* Pd3Ni4Ge4Si in I4mm, -1% biaxial strain in the (001) plane: DFT (r2SCAN) density of states N(E) averaged over approximately EF ± 0.4 eV 0.387 states/eV per atom, strain energy per atom 2.140 meV per atom, direction-averaged in-plane stress σip (positive for tension) -2.417 GPa
* ordered Hf0.5Ti0.5Te2 in Pc: PET-MAD-S 1.6 (machine-learned potential) formation enthalpy -0.7 eV atom⁻¹
* MgAl2Se4, atomically thin sheet: DFT-PBEsol nearest-neighbor distance averaged over all atoms 2.399 Å, vertical distance between the top and bottom atoms 9.596 Å, lattice parameter a 3.869 Å, average Al-site bond length (4 nearest neighbors) 2.434 Å
* ordered Ge0.125Si0.875 in R3, -1.5% isotropic strain within the (0001) plane: PET-OMat-S (machine-learned potential) volume per atom 18 A^3/atom
* rock-salt TiN, -1.5% isotropic strain within the (110) plane: MACE-MPA-0 (machine-learned potential) volume per atom 9 A^3/atom [experiment: unstrained TiN (Fm-3m): volume 9.49 Å³/atom (diffraction)]
* Cr2AlAs in P2_1, -1.5% isotropic strain within the (100) plane: DFT-PBEsol lattice parameter a 4.706 Å, unit-cell parameter b 4.644 Å, lattice constant c 4.679 Å, volumetric mass density 6.690 g/cm3, nearest-neighbor distance averaged over all atoms 2.357 Å, shortest bond length from Al to its first coordination sphere 2.439 Å
* ordered Si0.5Sn0.5 in P3m1, -1.5% isotropic strain within the (0001) plane: GFN1-xTB (tight binding) strain energy per atom 3.687 meV per atom, direction-averaged in-plane stress σip (positive for tension) -1.568 GPa
* Ge3Si3N8 in R3: DFT-PBE (remark: doubtful) formation enthalpy -0.5 eV atom⁻¹
* BaP2 in P6/mmm: LAK (remark: doubtful) avg. Fermi velocity vF 4.896 10⁵ m/s
* SnSi4Ge5 in I-4, +0.8% uniaxial strain along [001]: DFT (LDA) volume per atom 22 A^3/atom
* Sc3Ga2AlN6 in Cm, 16 GPa: HSEsol theoretical bandgap 3.0 eV
* CdMn3Te4 in P-3m1: optB86b-vdW largest atomic spin magnetic moment 4.009 Bohr magnetons
* BeGeS3 in R3m: PBE+D3(BJ) theoretical lowest direct bandgap 1.134 eV
* Al2Mo in Fm-3m, lattice fixed to that of Al2Cu: DFT-PBEsol (remark: doubtful) largest atomic spin magnetic moment 0.299 Bohr magnetons
* stishovite (SiO2) in P42/mnm, at 5 GPa: PBE0 theoretical lowest direct bandgap 8.508 eV [experiment: SiO2 (P42/mnm) at ambient pressure: optical gap 8.75 eV (single crystal, 290 K, optical absorption threshold)]
* GeTiO3 in R-3: rev-vdW-DF2 volume per atom 14 A^3/atom
* rock-salt LaTe in Fm-3m, -1.5% biaxial strain in the (110) plane: PET-OMat-S (machine-learned potential) volume per atom 34 A^3/atom [experiment: unstrained LaTe (Fm-3m): volume 33.32 Å³/atom (diffraction)]
* Sr2Y2CP2 in P-6m2, uniaxial [1-100] strain of +3%: DFT-PBE theoretical bandgap 0.0 eV
* ordered HgS0.8Se0.2 in Cm: WC theoretical bandgap 0.0 eV
* brookite TiO2 in Pbca, +0.5% isotropic strain within the (001) plane: GFN1-xTB (tight binding) (remark: doubtful) me* 2.82 m_0 [experiment: unstrained TiO2 (anatase, I41/amd): electron mass 1 m_e (approximate)]
* Sn2Si in Imma, uniaxial [010] strain of +1%: vdW-DF density of states N(E) averaged over approximately EF ± 0.2 eV 0.113 states/eV per atom, strain energy per atom 0.586 meV per atom, uniaxial stress (tension positive) 0.570 GPa
* Li4GeCO6 in C2, 12 GPa: DFT (r2SCAN) (remark: doubtful) lattice parameter a 9.194 Å
* Cs2NaAlCl6 in Fm-3m: DFT-PBE volume per atom 28 A^3/atom
* NiAs-type CrSb, [11-20] axis strained by +2%, remaining dimensions unchanged: DFT-PBE density of states N(E) averaged over approximately EF ± 0.2 eV 0.550 states/eV per atom, avg. Fermi velocity vF 4.630 10⁵ m/s, degree of spin polarisation around EF 37.12 %, largest atomic spin magnetic moment 2.907 Bohr magnetons, strain energy per atom 3.178 meV per atom, uniaxial stress (tension positive) 2.406 GPa [experiment: unstrained CrSb (B8_1 (NiAs type), P63/mmc): ordered moment 2.7 μB (for Cr, given as 2S, below Neel point, neutron diffraction)]